* M'-lutetium orthotantalate: HSEsol formation energy -3.44 eV/atom
* ZnSnSbP [#9]: r2SCAN+rVV10 formation energy -0.15 eV/atom
* Gd2Co2Al [#71]: r2SCAN formation energy -0.23 eV/atom
* SrMnGe2O6 [C2/c]: r2SCAN+U formation energy -2.32 eV/atom
* HgCd2SeS2 [#36]: r2SCAN+rVV10 formation energy -0.58 eV/atom
* Mg3Si9B36C [#160]: r2SCAN formation energy -0.09 eV/atom
* Heusler Co2MnGa [#225]: r2SCAN formation energy -0.22 eV/atom [measured: formation enthalpy = -120 kJ/mol (powder, 298 K, high-temperature direct synthesis calorimetry)]
* Y2MgTe4 [Fd-3m]: r2SCAN formation energy -1.51 eV/atom